Crystal & Space group & Case & Theory & Remark & Result & measured \\
\hline
Nb1 S2 Se2 W1 & P3m1 & - & GFN1-xTB (tight binding) & doubtful: it relaxed to a cell whose proportions differ from the given one's by over 8% & bulk modulus 56 GPa & - \\
Hf1 O4 Ti1 & P21212 & -1% biaxial strain in the (001) plane & DFT (PBE) & - & longest O bond length in the first coordination shell 2.192 Å; perpendicular strain ε_⊥ along the (001) normal 1.044 % & - \\
Bi1 Sb1 Se3 & C2/m & - & PBE+D3(BJ) & - & formation energy per atom -0.3 eV per atom & - \\
Al1 Ga1 In3 Sb5 & Cm & - & PET-MAD-S 1.6+D3(BJ) (machine-learned potential) & - & formation energy per atom -0.2 eV per atom & - \\
Li2 O6 Ti1 W1 & R3 & +1.2% uniaxial strain along [0001] & mBJ & - & calculated energy band gap 3.7 eV & - \\
C1 Mo1 N1 Ru1 & P-6m2 & at 4 GPa & DFT (PBE) & - & electronic density of states near the Fermi level (within about 0.2 eV) 0.679 states/eV per atom & - \\
Ag3 Br1 Cl2 I1 Rb1 & P4/mmm & - & DFT (PBEsol) & - & electron effective mass 0.23 m₀ & - \\
ZrRuGe2Si2 & C2 & -3% uniaxial strain along [010], other dimensions held & DFT (PBEsol) & - & average nearest-neighbor distance ⟨d_NN⟩ 2.627 Å; shortest Zr–neighbor distance in the first coordination shell 2.628 Å; longest Zr bond length in the first coordination shell 2.766 Å & - \\
Hg1 Sb1 Te2 & P-6m2 & - & DFT (PBE) & - & mass per unit volume 6.275 g/cm^3; average nearest-neighbor distance ⟨d_NN⟩ 2.977 Å; cell length a 5.156 Å; cell parameter along the c axis 6.638 Å; ⟨d_NN⟩ (Te site, 4-fold coordination) 3.062 Å & - \\
Bi1 Li1 Mo1 O6 & Imma & - & DFT (PBEsol) & - & calculated direct gap E_g,dir 1.589 eV & - \\
Mn2FeNi & P4/mmm & +1.5% biaxial strain in the (100) plane & MEAM (force field) & - & strain energy 2.512 meV atom⁻¹; average in-plane stress (σ_xx + σ_yy)/2 (tensile > 0) 2.157 GPa & - \\
hcp Au & - & +0.8% biaxial strain in the (11-20) plane & DFT (PBE) & doubtful & electronic density of states near the Fermi level (within about 0.2 eV) 0.308 states/eV per atom; strain energy -0.755 meV atom⁻¹ & - \\
cubic perovskite BaZrO3 & - & started as P4mm & rigid-ion Morse (force field) & - & Poisson's ratio (Voigt–Reuss–Hill average) 0.258; polycrystalline longitudinal sound velocity 7.170 km/s; S-wave velocity of the polycrystalline material 4.096 km/s; Debye characteristic temperature from elastic data 552.2 K & Poisson's ratio = 0.237 (polycrystal, 96% dense, 298 K), Debye temperature = 544 K (from elastic constants, ultrasonic pulse echo) \\
O5 Ta2 & Pbam & - & SevenNet-0+D3(BJ) (machine-learned potential) & doubtful: it relaxed to a cell whose proportions differ from the given one's by over 8% & average volume per atom 17 A^3/atom & O5 Ta2 (Pmmm): volume = 12.73 Å³/atom (diffraction) \\
Ca2 O6 Ti1 Zr1 & P4mm & - & MACE-MPA-0 (machine-learned potential) & doubtful: it relaxed to a cell whose proportions differ from the given one's by over 8% & formation energy per atom -3.3 eV per atom & - \\
Be2Zn3S4Se & R3m & - & PET-MAD-S 1.6+D3(BJ) (machine-learned potential) & without LO-TO splitting & highest optical phonon frequency at Γ 653 1/cm & - \\
B3NPAs & P3m1 & - & DFT (PBEsol) & - & mass per unit volume 4.054 g/cm^3; average nearest-neighbor distance ⟨d_NN⟩ 1.790 Å; cell length a 3.091 Å; cell parameter along the c axis 7.542 Å; average first-shell bond length around the B site 1.869 Å & - \\
CuPt-ordered Ga2PAs & - & -2% uniaxial strain along [11-20] & PET-OMAD-S (machine-learned potential) & - & strain energy 3.111 meV atom⁻¹; σ_uniaxial (tensile > 0) -2.307 GPa & - \\
Ga3 Lu1 Te4 & I422 & - & DFT (PBEsol) & - & calculated energy band gap 0.0 eV & - \\
KBi5V4O18 & Cm & - & PBE+U & - & cell length a 5.930 Å; lattice constant b 23.69 Å; cell parameter along the c axis 5.956 Å; β angle of the conventional unit cell 101.4 deg & - \\
Bi1 Fe2 La1 O6 & R3 & spins alternating (0001) planes & rVV10+U & - & net magnetization 0.0 μB per atom & - \\
Al6 Ni3 Rh2 Ru1 & Pmm2 & - & DFT (PBEsol) & - & average volume per atom 13 A^3/atom & - \\
Bi2 Ge1 Te4 & - & sheet, +1.6% uniaxial strain in its plane, at right angles to a shortest lattice vector, other dimensions held & DFT (PBE) & - & average nearest-neighbor distance ⟨d_NN⟩ 3.052 Å; vertical distance between the top and bottom atoms 10.97 Å; shortest Ge–neighbor distance in the first coordination shell 3.029 Å; longest Ge bond length in the first coordination shell 3.042 Å & - \\
WZ InAs & - & - & MACE-MPA-0 (machine-learned potential) & - & average volume per atom 30 A^3/atom & InAs (F-43m): volume = 27.79 Å³/atom (diffraction) \\